DFT results

formula; space group; system; method; remark; calculated energy gap [eV]; experimental value
LaBiFe2O6; R3; spins alternating (0001) planes; rVV10+U; -; 2.1; LaBiFe2O6 (orthorhombic perovskite, Pnma): band gap 2.17 eV (ceramic, UV-Vis-NIR diffuse reflectance)
VTaS5; C2/m; -; LAK; doubtful: so small a gap may close between the k-points; 0.0; -
Ti3NbCo8; P-4m2; -2% uniaxial strain along [110]; PBE; -; 0.0; -
ZnCd3S2Se2; Pm; (001) biaxial strain, ε = -2.4%; PBEsol; -; 0.7; -
aluminum trichloride; R-3; -; HSE06; -; 6.7; -
Ga2InScO6; P-3m1; (10-10) biaxial strain, ε = -3%; HSE06; -; 4.0; -
CuAu-type GaInAs2; -; -; HSE06; -; 0.4; Ga0.5In0.5As (alloy, F-43m): band gap 0.75 eV
ferroelectric orthorhombic zirconium oxide; -; -; r2SCAN; -; 4.4; ZrO2 (phase not stated): band gap 5.8 eV (gate oxide)
Cu2Pt; P-3m1; fixed PtNi2 cell; PBEsol; -; 0.0; -
Li2Zn3Te4; P-43m; +1.6% biaxial strain in the (111) plane; PBE0@PBE; -; 2.8; -
Si7Ge; P-43m; +1.2% biaxial strain in the (001) plane; GLLB-SC; -; 0.6; -
Be3ZnO3Se; Pm; +1.5% uniaxial strain along [100]; HSE06@PBE; -; 1.2; -
Ba2ZrTiO6; P4mm; -; LDA; -; 1.8; Ba2ZrTiO6 (alloy, Pm-3m): band gap 3.3 eV (diffuse reflectance)
TiHf2CN2; Imm2; fixed Hf2ZrCN2 cell; LAK; -; 0.0; -
BaCoFeAs2; I-4m2; +2% biaxial strain in the (001) plane, other dimensions held; PBE; -; 0.0; -
PbZrTa2Se8; Cm; -; HSE06; -; 0.6; -
hawleyite (cadmium(II) sulfide); -; (111) biaxial strain, ε = -0.75%; GW (G0W0@PBE); -; 1.9; unstrained CdS (sphalerite, F-43m): band gap 2.42 eV (298 K)
In4PAsSb2; P3m1; -; revPBE; -; 0.0; -
GeSi2O6; C222; -; RPBE; -; 4.8; -
GaAlSc2N4; P4/mmm; -; PBEsol; -; 0.1; -
AlBiO3; P6_3/mmc; fixed YAlO3 cell; PBE; -; 1.4; -
312 MAX phase Ti3C2Ge; -; biaxially strained by +1.6% in the (0001) plane, cell otherwise fixed; PBEsol; -; 0.0; unstrained Ti3C2Ge (MAX phase, P63/mmc): band gap 0 eV (a metal, no gap)
RbKSn2O3; R-3m; +0.5% biaxial strain in the (0001) plane; PBE; -; 1.0; -
CsBC7; Amm2; -; HSE06@PBE; -; 0.6; -